Simulation summary

| Crystal | Space group | Case | lab value | Theory | Mean atomic volume [A^3/atom] |
|---|---|---|---|---|---|
| trigonal InBNP | P3m1 | 5 GPa | - | hybrid DFT (HSE06) | 13.3 |
| thortveitite-type Sc2Ge2O7 | - | +0.75% (100) biaxial strain | - | MS1 | 12.8 |
| InGaTe2 | Cm | - | - | DFT (r2SCAN) | 32.3 |
| orthorhombic Mg2C3 | Pnnm | - | - | optB88-vdW | 12.6 |
| tetragonal ordered Ba0.5Sr0.5Mg | P4/mmm | - | - | PET-OMAD-S (machine-learned potential) | 37.1 |
| rhombohedral SrCO3 | R3m | [1-100] axis strained uniaxially by +1% | unstrained SrCO3 (Pnma): volume 12.95 Å³/atom (diffraction) | r2SCAN+D3(BJ)-ATM | 12.7 |
| tetragonal ordered Hf0.5Zr0.5O2 | P-4m2 | (1,1) superlattice | - | DFT-LDA | 10.7 |
| monoclinic Co2Al5 | C2/m | - | Co2Al5 (P63/mmc): volume 13.67 Å³/atom (diffraction) | r2SCAN+rVV10 | 12.9 |
| orthorhombic Ir2RhAl3 | Cmmm | -2% (001) biaxial strain | - | DFT (r2SCAN) | 13.2 |
| cubic Ba2AuSb | Fm-3m | +4.5% (001) biaxial strain | - | DFT (r2SCAN) | 37.8 |
| trigonal ordered Ba0.5Ca0.5ZnGe | P-3m1 | - | - | AM05 | 23.7 |
| triclinic ordered Mg0.25Zn0.75SiAs2 | P1 | - | - | DFT (PBEsol) | 21.8 |
| rhombohedral In4NPAs2 | R3m | [1-100] axis strained uniaxially by +2% | - | SevenNet-0 (machine-learned potential) | 25.2 |
| monoclinic Ti2WC2 | Cm | - | - | SevenNet-l3i5 (machine-learned potential) | 12.0 |
| tetragonal Ag3CuCl4 | I-42m | - | - | DFT (r2SCAN) | 24.6 |
| orthorhombic InP | Cmc2_1 | - | InP (F-43m): volume 25.41 Å³/atom (diffraction) | PET-OMat-S (machine-learned potential) | 26.4 |
| Ca2TlInBr5Cl | P1 | - | - | DFT (PBEsol) | 33.0 |
| MgZn5S2Se4 | Cm | -0.5% uniaxial strain along [001] | - | MACE-MPA-0 (machine-learned potential) | 23.0 |
| monoclinic ordered In0.5Ga0.5SbSeTe2 | Pm | - | - | r2SCAN+D3(BJ) | 29.0 |
| SrIn2S4 | I422 | - | SrIn2S4 (Fddd): volume 25.66 Å³/atom (diffraction) | rev-vdW-DF2 | 26.0 |
| Sn2GeSi | Pmm2 | -1.5% uniaxial strain along [010] | - | BLYP | 30.8 |
| orthorhombic Zr2VB4 | Immm | - | - | DFT (r2SCAN) | 11.0 |
| monoclinic TlInPBi | Cc | - | - | hybrid DFT (HSE06) | 32.3 |
| trigonal GaB2Sb3 | P3m1 | - | - | DFT-LDA | 20.6 |
| monoclinic ordered In0.5Ga0.5S0.25Se0.75 | Pm | - | - | PET-MAD-S 1.6+D3(BJ) (machine-learned potential) | 26.0 |
| orthorhombic Ca2PF | Pmmn | - | - | r2SCANh | 21.2 |
| MoN2 | P63/mmc | - | - | PET-OMAD-S (machine-learned potential) | 9.3 |
| tetragonal Cs2NaTaTe4 | I-42m | - | - | PET-OMat-S (machine-learned potential) | 43.7 |
| tetragonal CaPdGa6 | P4/mmm | - | - | MACE-MPA-0 (machine-learned potential) | 19.7 |
| hexagonal AuCuGa2O4 | P-6m2 | - | - | PBEsol+U | 11.4 |
| tetragonal SrHN | I4mm | - | - | DFT (PBEsol) | 14.0 |
| rhombohedral Nb2AuC | R3m | - | - | r2SCAN+SOC | 14.9 |